DFT results

Calculations on C substituting for N (6-fold site) in ZnHfN2 (P3m1) (1 in 18) with DD-RSH-CAM (remark: doubtful: the run may have ended in a false, metastable or unconverged electronic or spin state) yield a calculated largest spacing between adjacent energy levels near the Fermi level of 2.938 eV, a calculated E$_{gap}$ (HOMO-LUMO) of 0.000 eV, a total magnetic moment per cell of 0.500 μ_B and a largest local spin magnetic moment μ$_{spin}$ of 0.135 μ_B.

Calculations on a Pb atom occupying a Cu lattice site in orthorhombic AgCu$_{2}$PS$_{4}$ (Pmn2$_{1}$) (1/8 substitution) with HSE06 (remark: doubtful) yield a calculated largest spacing between adjacent energy levels near the Fermi level of 0.820 eV.

Calculations on a Cl atom occupying a S lattice site (site 1 of 3) in orthorhombic Cu$_{2}$CdSiS$_{4}$ (Pmn2$_{1}$) (1/16 substitution) with HSE06 yield a calculated largest spacing between adjacent energy levels near the Fermi level of 2.013 eV and a calculated E$_{gap}$ (HOMO-LUMO) of 0.000 eV. Experimentally, undoped Cu2CdSiS4 (orthorhombic, Pmn21) has a band gap of 2.45 eV.

Calculations on a neutral P-on-Sb antisite defect (next to 2 Al and 2 In) in orthorhombic In$_{3}$AlP$_{2}$Sb$_{2}$ (Amm2) (32 atoms/cell) with HSE06 yield a calculated largest spacing between adjacent energy levels near the Fermi level of 0.632 eV and a calculated E$_{gap}$ (HOMO-LUMO) of 0.632 eV.

Calculations on a neutral Ag self-interstitial in tetragonal ScAg$_{2}$GaS$_{4}$ (I$\bar{4}$) (32 atoms/cell) with HSE06 yield a calculated largest spacing between adjacent energy levels near the Fermi level of 2.533 eV and a calculated E$_{gap}$ (HOMO-LUMO) of 0.000 eV.

Calculations on RbK₄CuO₂Se (P4/mmm) with DD-r2SCANH yield a calculated largest spacing between adjacent energy levels near the Fermi level of 3.931 eV and a calculated E$_{gap}$ (HOMO-LUMO) of 3.931 eV.

With HSE06, we obtain for a P atom occupying a Se lattice site (site 3 of 6) in triclinic Ge$_{8}$SSe$_{6}$Te (P1) (1/12 substitution) a calculated largest spacing between adjacent energy levels near the Fermi level of 0.242 eV and a calculated E$_{gap}$ (HOMO-LUMO) of 0.000 eV.

With HISS, we obtain for an As atom occupying an O lattice site (site 2 of 2) in behoite (BeH$_{2}$O$_{2}$) (1/16 substitution) a calculated largest spacing between adjacent energy levels near the Fermi level of 2.592 eV, a calculated E$_{gap}$ (HOMO-LUMO) of 2.592 eV and a total magnetic moment per cell of 1 μ_B.

With DD-r2SCANH, we obtain for an Ir atom occupying a vanadium lattice site in monoclinic LuVO$_{4}$ (C2/c) (1/4 substitution) a calculated largest spacing between adjacent energy levels near the Fermi level of 2.319 eV, a calculated E$_{gap}$ (HOMO-LUMO) of 2.319 eV, a total magnetic moment per cell of 2 μ_B and a largest local spin magnetic moment μ$_{spin}$ of 1.176 μ_B. As measured, undoped LuVO4 (I41/amd) has a band gap of 3.79 eV (normal-incidence reflectance maximum).

Calculations on a Bi atom occupying a Te lattice site in tetragonal Cd$_{3}$HgTe$_{4}$ (I$\bar{4}$2m) (1/16 substitution) with HSE06 (remark: doubtful) yield a calculated largest spacing between adjacent energy levels near the Fermi level of 0.472 eV and a total magnetic moment per cell of 1 μ_B. Experiment gives Cd0.75Hg0.25Te (alloy, F-43m) an optical gap of 1.15 eV (film, electrodeposited as x = 0.72, annealed at 300 C with Hg loss, optical absorption).

Calculations on a neutral Cl vacancy in triclinic Hg$_{3}$As$_{2}$Cl$_{2}$ (P$\bar{1}$) (35 atoms/cell) with r2SCAN+D4 yield a calculated largest spacing between adjacent energy levels near the Fermi level of 0.547 eV and a calculated E$_{gap}$ (HOMO-LUMO) of 0.470 eV.

Calculations on Cs substituting for Ba in Ba2Sc2O5 (Pbam) (1 in 8) with TASK yield a calculated largest spacing between adjacent energy levels near the Fermi level of 4.200 eV and a calculated E$_{gap}$ (HOMO-LUMO) of 0.000 eV.